Calculated properties

Pt2Ni2CuRu3 [I4mm] by r²SCAN => lattice constant a 3.782 angstrom, length of lattice vector c 14.58 angstrom, crystal density 13.92 g/cm³, mean nearest-neighbour distance 2.571 angstrom
SrCaLa2Ag2S6 [Pm] by r²SCAN (remark: doubtful) => hole eff. mass (directional harmonic avg.) 1.296 m₀
half-Heusler ThRhSb by HSE => atomic volume 24.7 Å^3/atom
Lu [P63/mmc], +1.5% uniaxial strain along [11-20] by HSE => atomic volume 30.8 Å^3/atom; vs measured: unstrained Lu (P63/mmc): volume 29.50 Å³/atom (diffraction)
PtCuPTe2 [Cmc2_1] by r²SCAN => D(E) averaged from about 0.2 eV below to about 0.2 eV above E_F 0.210 states/eV per atom, VRH shear modulus G 39.20 GPa, polycrystalline Young's modulus (Hill) 103.7 GPa, Poisson's ratio ν_H in the Hill approximation 0.322, polycrystalline longitudinal elastic wave velocity v_l 4.224 km s⁻¹, v_t (polycrystal) 2.164 km s⁻¹
V3Ru4Zn [R-3m] by GGA-PBEsol => B_0 266 GPa
Pd4Cu3Sn [I4/mmm] by PET-MAD-S 1.6 (machine-learned potential) (remark: without LO-TO splitting) => maximum zone-center phonon frequency (no LO-TO splitting) 194 cm^-1
C2H7N3Se2 [P-1] by DD-r2SCANH => calculated lowest direct band-gap energy E_dir 2.734 eV
Mg2GeO4 [C2/m] by MACE-MPA-0+D3(BJ) (machine-learned potential) => lowest ω_opt(Γ) (< 0 if imaginary) 100.4 cm^-1
K2CuAuBr6 [I4/mmm] by PBEsol+DMFT => calculated band gap 1.11 eV
Bi4Se3 [C2/m] by HSE => atomic volume 32.6 Å^3/atom; vs measured: Bi4Se3 (R-3m): volume 30.08 Å³/atom (diffraction)
MnAlSn [P4/nmm], 90° spiral magnetic order by GGA-PBEsol => magnetic moment per atom 0.00 μB per atom
PbZn2O3 [Immm], under 2.5 GPa pressure by HSE => lattice constant a 3.348 angstrom, cell parameter along the b axis 4.236 angstrom, length of lattice vector c 10.50 angstrom, crystal density 8.607 g/cm³, mean nearest-neighbour distance 2.115 angstrom, d_min(Zn–first shell) 1.976 angstrom
B2 UAs by rVV10 => atomic volume 22.5 Å^3/atom; vs measured: UAs (Fm-3m): volume 23.96 Å³/atom (diffraction)
Lu3ScSb4 [Pm-3m] by r²SCAN => atomic volume 27.4 Å^3/atom
MnAlPb [P4/nmm], on the lattice of MnAlGe by r²SCAN => magnetic moment per atom 0.62 μB per atom
Nb5IrGa2 [I4/mmm] by MACE-MPA-0 (machine-learned potential) (remark: without LO-TO splitting) => maximum zone-center phonon frequency (no LO-TO splitting) 224 cm^-1
B5SbAs4 [R3m] by r2SCAN-L => hole eff. mass (directional harmonic avg.) 0.278 m₀
Ba2YAuO6 [P4/mmm], ordered, space group P4/mmm, 67% unlike pairs by r²SCAN => atomic volume 15.1 Å^3/atom
InSb [R3m], on the lattice of BiSb by vdW-DF-C09 => B_0 21 GPa; vs measured: unstrained InSb (zincblende, F-43m): bulk modulus 47 GPa
MgCuZn2O4 [I-42m], using the MgCdZn2O4 cell parameters by PBEsol+DMFT => highest long-lived on-site d-electron moment in the paramagnetic (PM) phase 0.954 μ_B, maximum instantaneous local moment of a d shell 0.980 μ_B
Hf2TiSe3Te3 [Cm] by LDA => calculated band gap 0.00 eV
MgCd4Zn3Te8 [P3m1] by PET-MAD-S 1.6 (machine-learned potential) => elastic stiffness c44 11.46 GPa, Poisson's ratio ν_H in the Hill approximation 0.335, polycrystalline longitudinal elastic wave velocity v_l 3.323 km s⁻¹, v_t (polycrystal) 1.654 km s⁻¹, θ_D from the mean sound velocity 173.2 K
ScGe2BiTe5 [P3m1], biaxially strained by -3% in the (0001) plane by rev-vdW-DF2 => calculated lowest direct band-gap energy E_dir 0.703 eV